DFT results

## C₂SiZr [Pmc2₁], (010) surface plane, film thickness 6.2 Å
PET-MAD-S 1.6 (machine-learned potential) results
surface energy σ: 2.01 J/m2

## O₄SnV [Cmmm], (100) surface plane, film thickness 6.5 Å
GGA-PBEsol results
avg. NN distance rNN: 1.881 Å
z_max − z_min of the slab's atomic positions: 6.406 Å
shortest interatomic distance: 1.721 Å

## Li4RhH4 [I4/m], neutral Li interstitial, 36-atom cell, from the pure elements
r²SCAN results
remark: doubtful: it includes the strain energy of another functional's geometry
defect formation enthalpy ΔHf: 1.70 eV

## ordered GaSe₀.₅S₀.₅ [P3m1], two-dimensional crystal, number of layers: 1
PET-MAD-S 1.6+D3(BJ) (machine-learned potential) results
cleaving energy: 0.31 J/m2

## tetragonal germanium(IV) oxide, N-on-O substitution (N_O), 1/16 substitution
GGA-PBE results
M_tot per cell: 1 Bohr magnetons
largest on-site spin moment: 0.569 Bohr magnetons

## ordered In₀.₅Ga₀.₅As [P3m1], (112̄0) surface plane, film thickness 8.4 Å
GGA-PBE results
avg. NN distance rNN: 2.517 Å
z_max − z_min of the slab's atomic positions: 7.051 Å
shortest interatomic distance: 2.444 Å

## α-titanium, (0001) surface plane, film thickness 18.3 Å
MS2 results
WF: 4.60 eV
experiment: work function 4.45 eV (hcp, (0001) face)

## AuPd [R3̄m], neutral vacant Pd site (Va_Pd), 32-atom supercell
GGA-PBEsol results
mean outward NN displacement Δr around the defect: -0.028 Å
greatest distance moved by any host atom: 0.048 Å

## In3PAs2 [P3m1], (11-20) surface, 8.5 Å film
GGA-PBE results
remark: doubtful: it includes the strain energy of another functional's geometry
surface energy σ: 0.46 J/m2

## ordered AcOBr₀.₅Cl₀.₅ [P4mm]
GGA-PBEsol results
cell volume per atom: 21.7 Å3/atom

## BaGeHgSe₄ [Ama2]
GGA-PBE results
theoretical largest spacing between adjacent energy levels near the Fermi level: 1.353 eV
theoretical HOMO-LUMO gap: 1.353 eV
experiment: band gap 2.49 eV (powder)

## AsGa₆P₅ [Cm], neutral vacant Ga site (Va_Ga) (site 3 of 6), 36-atom supercell
r²SCAN results
remark: doubtful: the moment doesn't fit the electron count, so bands are partly filled on this k-mesh
M_tot per cell: 0.752 Bohr magnetons
largest on-site spin moment: 0.075 Bohr magnetons

## CMo₂NTi₂ [I4̄m2], (100) surface plane, film thickness 6.4 Å
GGA-PBE results
surface energy σ: 1.93 J/m2

## ordered Hf₀.₅Ti₀.₅WSi₂ [Pm]
r²SCAN results
electronic DOS in a window of about ±0.4 eV centered on the Fermi energy: 0.522 states/eV per atom

## Zn2CdHg3Te6 [Cm], (010) surface, 20.1 Å film
HSE results
theoretical E_gap: 1.29 eV

## HfPtS₄ [P2/m]
PBE+D3(BJ) results
cell length a: 5.622 Å
lattice parameter b: 3.596 Å
c: 5.883 Å
density: 7.011 g/cm^3
avg. NN distance rNN: 2.446 Å
conventional unit cell angle β: 92.23 degrees